[r²SCAN] Cs(NO3)2 (C2/c), (22-1) surface: work function = 6.76 eV
[DD-r2SCANH with spin-orbit coupling] tetragonal Ca2Cs3I2Cl5 (I4/mmm): theoretical band gap = 6.85 eV
[r²SCAN] orthorhombic GaY3O6 (Cmc2_1), (110)-oriented surface: semilocal electron affinity = 1.17 eV, semilocal ionisation energy = 5.59 eV
[r²SCAN] Ni3Al15Ge4 (Im-3m), (110) surface, no spin: surface energy = 1.26 J/m2
[vdW-DF3-opt2] rhombohedral neodymium oxide fluoride (remark: 4f levels left out): theoretical least direct gap = 4.45 eV
[r2SCAN+U] rhombohedral SnMn2MgO6 (R3): density = 5.35 g/cm³, energy above competing phases = 53 meV/atom
[r²SCAN] cubic OsRuHf2 (Fm-3m): shear modulus = 119 GPa, Young's modulus = 302 GPa
[r²SCAN] Zr36GaGe17N18 (P-6m2): formation energy = -1.28 eV/atom
[r²SCAN] Mn3Ga2Al2 (C2/m): shear modulus = 71 GPa, Young's modulus = 172 GPa
[HSE] monoclinic Zn2Ca2As3 (C2/m): theoretical least direct gap = 0.86 eV, theoretical band gap with spin-orbit coupling = 0.80 eV
[r2SCAN+rVV10] hexagonal Ir2YSi (P6_3/mmc): density = 12.57 g/cm³, energy above competing phases = 43 meV/atom, cohesive energy = 7.13 eV/atom, states at Fermi level = 0.40 per eV per atom
[r2SCAN+rVV10] monoclinic Ba(IO3)2·H2O (C2/c): volume = 14.5 Å³/atom [lab value: volume 14.91 Å³/atom (diffraction)]
[RPA on RPBE's orbitals, for r2SCAN's lowest face] cubic dimagnesium germanide: surface energy by the RPA = 0.69 J/m²
[r²SCAN] rhombohedral Pt2Te3 (R-3m): magnetic moment = 0.00 μB/atom
[r²SCAN] NaInTe2 (I-42d), (110) surface: surface energy = 0.30 J/m2
[r2SCAN+rVV10] tetragonal GaBe2CuSe4 (I-4), (101)-oriented surface: surface energy = 0.89 J/m2
[r²SCAN] monoclinic VTi5C3 (C2/m): volume = 12.9 Å³/atom
[r²SCAN] rhombohedral CoTb7I12 (R-3) (remark: 4f levels left out): theoretical band gap = 0.42 eV
[r²SCAN] orthorhombic FeMnB (Fmmm), (110)-oriented surface: work function = 3.87 eV
[r²SCAN] pyrochlore Mn2Ho2O7: volume = 10.9 Å³/atom
[r²SCAN] tetragonal HgCuAgSiS4 (I-4): density = 5.30 g/cm³, energy above competing phases = 7 meV/atom, cohesive energy = 3.42 eV/atom
[r2SCAN+rVV10] monoclinic Hf6N5 (C2/m): elongation of the equilibrium shape = 1.01, flatness of the equilibrium shape = 1.01, share of the equilibrium shape on its main form of face = 63 %, mean surface energy of the equilibrium shape = 1.99 J/m², formation energy of a 5 nm particle = -1.596 eV per atom, sphericity of the equilibrium shape = 0.83
[r²SCAN] monoclinic CdCu2SiSeS3 (Cm): density = 4.63 g/cm³, energy above competing phases = 14 meV/atom, cohesive energy = 3.70 eV/atom
[r²SCAN] monoclinic Pb9Mg3Ba (C2/m): magnetic moment = 0.00 μB/atom
[r2SCAN+rVV10] cubic PbTl12Na4Rb6 (Im-3): energy of the cheapest swap of two unlike atoms = -0.22 eV
[r2SCAN+rVV10] tetragonal PbSr3F8 (I4/mmm): volume = 16.2 Å³/atom
[r2SCAN+U] monoclinic V2NaO4 (C2/c): swelling on filling with Li = -5.9 %, mean voltage on filling with Li = 2.31 V, energy above rivals once filled with Li = 22 meV per atom, mean binding energy of Li in the voids = 2.31 eV
[DD-r2SCANH with spin-orbit coupling] orthorhombic MgBa2AsP (Cmc2_1): excess of the least direct gap over the band gap by DD-r2SCANH = 0.25 eV
[r²SCAN] monoclinic Rh31Mg32Si32P (Cm): density = 5.51 g/cm³, energy above competing phases = 19 meV/atom, cohesive energy = 4.64 eV/atom, states at Fermi level = 0.35 per eV per atom
[DD-r2SCANH with spin-orbit coupling] tetragonal ordered CuIn0.5Ga0.5S2 (I-4): theoretical band gap = 1.73 eV
[HSE] monoclinic TiLi5P3 (P2_1/c): volume = 16.8 Å³/atom
[r²SCAN] monoclinic Pt5Ge (C2/m), Ga_i defect: change of the cell's net moment with one Ga atom added = 0.00 μB